Computed values

CoWN2 (space group P63mc) | PBEsol+SOC (remark: not the ground state) | net moment: 0.62 μB/atom
MoMnIrGe (space group Imm2) | r²SCAN+rVV10 (remark: doubtful) | net moment: 0.52 μB/atom
VSeBr (space group P21/m) | DFT-LDA | net moment: 0.66 μB/atom
CuCl3 (space group No. 12), -3.6% uniaxial strain along [001], other dimensions held | HISS | net moment: 0.00 μB/atom
CaMn2P2 (space group No. 164), +0.75% uniaxial strain along [0001] | HISS | net moment: 2.00 μB/atom
YTiInAl (space group P4mm), on the lattice of YScInAl | DFT (r2SCAN) | net moment: 0.27 μB/atom
MnFeNiGa (space group No. 44) | hybrid DFT (HSE06) | net moment: 1.71 μB/atom; vs expt.: MnFeNiGa (F-43m): saturation moment per atom 0.8625 μB (5 K, SQUID magnetometry)
PrAuSn (space group P63mc), on the lattice of PrAuGe | HSEsol | net moment: 0.68 μB/atom